HSE06 predicts that Al3BN4 in Cm has a calculated electronic band gap of 5.3 eV. r2SCAN+D4 gives Sb4 Se3 in Pnma a calculated electronic band gap of 1.5 eV. HSE06 predicts that Ga1 Nb1 O6 Sr2 in I4/m has a calculated electronic band gap of 5.0 eV. When Ga1 Nb1 O6 Sr2 (I4/m) is measured, the band gap is 3.8 eV (powder, diffuse reflectance). HSE06 gives Al1 Ge1 Te1 in R-3m a calculated electronic band gap of 1.3 eV.